Calculated properties

Within RPA@r2SCAN, hexagonal HfV3B8 in P6/mmm, no. 191 is found to have a ΔEf of -0.77 eV/atom. Within RS-DDH+SOC, monoclinic SrBi2O4 in C2/m, no. 12 (under uniaxial strain of +1% in the [001] direction) is found to have a calculated min. direct gap of 4.170 eV. cubic Sc6B2InSn in Fm-3m, no. 225 was studied in DFT (LDA), where its polycrystalline longitudinal elastic wave velocity vl equals 6.330 km s⁻¹, its vt (polycrystal) equals 3.887 km s⁻¹ and its ΘD (elastic) equals 478.7 K. trigonal GaAl3B2As6 in P3m1, no. 156 was studied in DFT-PBEsol, where its K0 equals 83 GPa. Within hybrid DFT (HSE06), cubic Hf3MnO in Pm-3m, no. 221 is found to have a single-crystal elastic constant C44 of 84.31 GPa, a highest spin magnetic moment among all atomic sites of 4.261 Bohr magnetons, a Poisson's ratio (Voigt–Reuss–Hill average) of 0.255, a polycrystalline longitudinal elastic wave velocity vl of 4.691 km s⁻¹, a vt (polycrystal) of 2.692 km s⁻¹ and a ΘD (elastic) of 345.3 K. Within DFT-PBEsol, monoclinic In3GaTeSe2S in Pm, no. 6 (remark: doubtful: it relaxed to a cell whose proportions differ from the given one's by over 8%) is found to have an atomic volume of 25.4 A^3/atom. In2AlAs2Bi in Cm was studied in PET-OMat-S (machine-learned potential), where its K0 equals 45 GPa. In experiments on unstrained CuAlO2 (R-3m), the static permittivity is 5.5 (single crystal, along c, polarized infrared reflectance). Within DFT-PBEsol, delafossite copper(I) aluminate in R-3m, no. 166 (+1% (10-10) biaxial strain) is found to have a static dielectric constant κ of 9.6. gamma-TiCu in P4/nmm, no. 129 ((100) biaxial strain, ε∥ = +2.4%, ε⊥ = 0) was studied in PET-OMAD-S (machine-learned potential) (remark: without LO-TO splitting), where its top zone-centre optical mode equals 285 cm⁻¹. Within PET-OMAD-S (machine-learned potential), Al7P4Sb3 in R3m (on the lattice of Ga7P4Sb3) (remark: without LO-TO splitting) is found to have a top zone-centre optical mode of 440 cm⁻¹. trigonal Si3C in P3m1, no. 156 was studied in WC, where its atomic volume equals 14.6 A^3/atom. tetragonal Ti6AlSn in P4/mmm, no. 123 was studied in DFT (r2SCAN), where its D(E) averaged from about 0.2 eV below to about 0.2 eV above EF equals 1.075 states/eV per atom. Within MS-B86bl, tetragonal Pd2PtAl in P4/mmm, no. 123 is found to have an atomic volume of 14.4 A^3/atom. Within DFT (LDA), Ca4MgTe3S2 in Imm2 is found to have a calculated VBM–CBM gap of 1.56 eV. trigonal BaSi2 in P-3m1 (-2.25% biaxial strain in the (11-20) plane) was studied in DFT (r2SCAN), where its D(E) averaged from about 0.2 eV below to about 0.2 eV above EF equals 0.319 states/eV per atom, its mean magnitude of the group velocity on the Fermi surface equals 5.721 10⁵ m/s, its free-carrier plasma energy averaged over all directions equals 3.780 eV, its strain-induced change in total energy equals 9.562 meV atom⁻¹ and its mean in-plane stress σ∥ (positive = tensile) equals -2.710 GPa. Within PBE0, CuSi2P3 in Imm2 (at 6 GPa) is found to have a calculated VBM–CBM gap of 0.90 eV. Within DFT (LDA), orthorhombic NiB2 in Pmmn, no. 59 is found to have a D(E) averaged from about 0.2 eV below to about 0.2 eV above EF of 0.354 states/eV per atom. orthorhombic Sr2OI2 in Ibam, no. 72 (-1% (100) biaxial strain) was studied in r2SCAN+D4, where its static dielectric constant κ equals 9.5. In the lab, unstrained LaNbO4 (monoclinic fergusonite, C2/c) shows a band gap of 4.35 eV (powder, UV-vis diffuse reflectance). Within r2SCANh, fergusonite LaNbO4 in C2/c (+1% biaxial strain in the (010) plane) is found to have a calculated min. direct gap of 5.203 eV. Within GFN1-xTB (tight binding), tetragonal SnSi3 in P-4m2, no. 115 (under 2 GPa) (remark: without LO-TO splitting) is found to have a top zone-centre optical mode of 477 cm⁻¹. Zn2ZrO4 in Pbam was studied in DFT (r2SCAN), where its calculated min. direct gap equals 3.294 eV. Within DFT (r2SCAN), TaRh2 in Cmmm (+1.6% biaxial strain in the (001) plane, other dimensions held) is found to have a mean nearest-neighbour distance of 2.708 Å, a minimum first-shell coordination distance d_min of Ta of 2.668 Å and a maximum first-shell bond length around tantalum of 3.081 Å. Within DFT (r2SCAN), rhombohedral Sn2Si3C4Ge in R3m, no. 160 (under 6 GPa) is found to have an atomic volume of 13.9 A^3/atom. trigonal ZrSiC2 in P3m1, no. 156 was studied in QSGW, where its calculated min. direct gap equals 1.386 eV.